DFT results

Q: What does DFT (PBEsol) give for MgSnP$_2$O$_8$ (C2/m) (-0.5% (010) biaxial strain)?
A: The CBM effective mass is 0.55 m₀.

Task: estimate the DFT (PBEsol) result for ordered Cs2Se0.25S0.25Te0.5 (P2/m, monoclinic) (on the lattice of Rb8SeSTe2).
Answer: CBM effective mass 0.32 m₀

Task: estimate the DFT-LDA result for Mg$_2$PbHg$_4$S$_7$ (R3m).
Answer: CBM effective mass 0.09 m₀

Task: estimate the DFT (PBEsol) result for PbZn$_3$Se$_3$Te (Pmm2).
Answer: CBM effective mass 0.48 m₀

Q: What does r2SCAN meta-GGA give for SrBi2O6 (P-31m) (at 7.5 GPa)?
A: The CBM effective mass is 0.39 m₀.

Q: What does rVV10 give for CTe$_2$ (Pnma)?
A: The CBM effective mass is 0.79 m₀.

Task: estimate the DFT (PBEsol) result for LiBaYICl$_5$ (P1).
Answer: CBM effective mass 1.75 m₀

Task: estimate the r2SCAN meta-GGA result for ordered Ga$_{0.2}$Al$_{0.8}$N (Imm2) (remark: doubtful).
Answer: CBM effective mass 0.38 m₀

Task: estimate the DFT (PBEsol) result for Sc2In2P3F3 (C2) (-3% uniaxial strain along [010]).
Answer: CBM effective mass 0.20 m₀

Q: What does HSE06+D3 give for beta-KrF$_2$ (under 3 GPa pressure)?
A: The CBM effective mass is 0.98 m₀.

Task: estimate the vdW-DF2 result for TaNbN2 (Imm2) (-3% biaxial strain in the (001) plane) (remark: doubtful: the gap is so narrow that the bands may be inverted).
Answer: CBM effective mass 0.44 m₀

Q: What does HLE17 give for ordered Sn$_{0.75}$Si$_{0.25}$SSe (P2/m) (biaxially strained by +1.5% in the (100) plane, cell otherwise fixed)?
A: The CBM effective mass is 0.50 m₀.

Q: What does r2SCAN meta-GGA give for TlCdSbBr$_6$ (P312)?
A: The CBM effective mass is 1.06 m₀.

Task: estimate the r2SCAN meta-GGA result for InAsS$_3$Se (P1) (fixed InPS$_3$Se cell).
Answer: CBM effective mass 0.72 m₀

Task: estimate the r2SCAN+rVV10 result for CGa4Cl6O (R3m).
Answer: CBM effective mass 1.30 m₀

Task: estimate the DFT (PBEsol) result for ZnInPTe (R3m).
Answer: CBM effective mass 0.05 m₀

Task: estimate the r2SCAN+rVV10 result for Sb$_2$Se$_2$S (R3m).
Answer: CBM effective mass 0.22 m₀

Task: estimate the HSE06 hybrid DFT result for HgInN$_3$O$_6$ (R3).
Answer: CBM effective mass 0.46 m₀

Q: What does r2SCAN+rVV10 give for C$_2$H$_4$P$_4$ (Cc) (remark: doubtful)?
A: The CBM effective mass is 5.00 m₀.

Task: estimate the r2SCAN meta-GGA result for RbAg2TlSe2 (P-3m1).
Answer: CBM effective mass 0.08 m₀

Task: estimate the r2SCAN+rVV10 result for Na2SrBe2F8 (R-3m).
Answer: CBM effective mass 0.56 m₀

Q: What does HSE06 hybrid DFT give for CsHg$_2$GaTe$_4$ (I222)?
A: The CBM effective mass is 0.25 m₀.

Task: estimate the r2SCAN meta-GGA result for corundum-type Mg4Ta2O9 (P-3c1) (+0.75% biaxial strain in the (0001) plane).
Answer: CBM effective mass 1.16 m₀

Task: estimate the rVV10 result for C$_6$H$_8$Cl$_2$N$_2$Pd (P2/c).
Answer: CBM effective mass 1.64 m₀

Task: estimate the rVV10 result for C$_{12}$H$_{12}$N$_2$Te$_2$ (P-1) (uniaxial [001] strain of +3%).
Answer: CBM effective mass 0.86 m₀

Task: estimate the r2SCAN+D3(BJ) result for C2H7N3O2 (P-1) (at 3 GPa).
Answer: CBM effective mass 2.84 m₀

Q: What does HSE06 hybrid DFT give for wurtzite ZnSe (under uniaxial strain of -2.25% in the [1-100] direction, other dimensions fixed)?
A: The CBM effective mass is 0.13 m₀.
In experiments on unstrained ZnSe (F-43m), the electron mass is 0.17 m_e.

Task: estimate the HSE06 hybrid DFT result for SiGeO4 (I-4) (+1.8% shear strain between [100] and [001]).
Answer: CBM effective mass 0.53 m₀

Q: What does DFT (PBEsol) give for BaNb$_2$O$_6$ (Pmma) (+1.6% (010) biaxial strain) (remark: doubtful: the result may have an error that comes from the set-up or the analysis)?
A: The CBM effective mass is 0.63 m₀.

Q: What does TASK give for LuTaO$_4$ (Cmc2$_1$) (uniaxial [001] strain of +1%)?
A: The CBM effective mass is 1.51 m₀.

Q: What does r2SCAN meta-GGA give for SrRhO$_6$Br (P312) (remark: doubtful)?
A: The CBM effective mass is 1.95 m₀.

Q: What does HISS give for SrV2O5 (Pmmn)?
A: The CBM effective mass is 1.32 m₀.